Calculated properties

monoclinic RhCoCa₃O₆ (space group C2/c) was studied in r2SCAN+U, where its magnetic moment equals 0.00 μB per atom. Experiment gives RhCoCa3O6 (R-3c) a saturation moment per atom of 0.3636 μB (in a saturating field, field-induced saturation magnetisation).

monoclinic CoCeNa₂F₈ (space group P2/m) was studied in r2SCAN+U, where its magnetic moment equals 0.00 μB per atom.

tetragonal ordered Ti₃In₀.₇₅Ga₀.₂₅ (space group P4/mmm) was studied in r²SCAN, where its magnetic moment equals 1.13 μB per atom.

Within r2SCAN+rVV10, orthorhombic URhRbSe₃ (space group Cmcm) is found to have a magnetic moment of 0.00 μB per atom.

Within r2SCAN+rVV10, rhombohedral ZrPu₃K₄Se₈ (space group R3̄m) is found to have a magnetic moment of 1.00 μB per atom.

Hf5MnRu4 (space group P4/mmm) was studied in r²SCAN, where its magnetic moment equals 0.01 μB per atom.

Within r²SCAN, VNi14Al (space group P4/mmm) is found to have a magnetic moment of 0.40 μB per atom.

Within r²SCAN, K3NaHg2F9 (space group P-3m1) is found to have a magnetic moment of 0.07 μB per atom.

Within r²SCAN, cubic NiFeV₆ (space group Pm3̄) is found to have a magnetic moment of 0.00 μB per atom.

monoclinic URb₂Br₄Cl₂ (space group C2/m) was studied in r2SCAN+U, where its magnetic moment equals 0.22 μB per atom.

Within r2SCAN+U, VSi2O6 (space group C2/c) is found to have a magnetic moment of 0.11 μB per atom.

Within r²SCAN, hexagonal Sn₂MnHf₆ (space group P6̄2m) is found to have a magnetic moment of 0.30 μB per atom.

Within r²SCAN, tetragonal TiCaSb (space group P4/nmm) is found to have a magnetic moment of 0.00 μB per atom.

Within r2SCAN+U, orthorhombic Co₂SrO₄ (space group Pmmn) is found to have a magnetic moment of 0.00 μB per atom.

MnRh4Al3 (space group I4/mmm) was studied in r²SCAN, where its magnetic moment equals 0.58 μB per atom.

tetragonal Eu₂SrAsCl₃ (space group P4/mmm) was studied in r2SCAN+rVV10, where its magnetic moment equals 2.00 μB per atom.

Within r²SCAN, tetragonal Al₂ZnTi₃ (space group P4/mmm) is found to have a magnetic moment of 0.31 μB per atom.

Within r2SCAN+rVV10, orthorhombic Np₂PdRbSe₄ (space group Cmcm) is found to have a magnetic moment of 0.90 μB per atom.

Fe3Ni2Pd (space group Cmmm) was studied in r²SCAN, where its magnetic moment equals 1.75 μB per atom.

Within r2SCAN+U, triclinic MgMo₂O₁₀P₂ (space group P1) is found to have a magnetic moment of 0.00 μB per atom.

Within r2SCAN+U, Rb2InPuBr6 (space group P21/c) is found to have a magnetic moment of 0.50 μB per atom.

Within r²SCAN, Au2MnIn (space group Fm-3m) is found to have a magnetic moment of 1.07 μB per atom.

Within r2SCAN+rVV10, Li2Tl2USe4 (space group C2/m) is found to have a magnetic moment of 0.22 μB per atom.

Within r2SCAN+U, LiV(PO4)F (space group P-1) is found to have a magnetic moment of 0.25 μB per atom.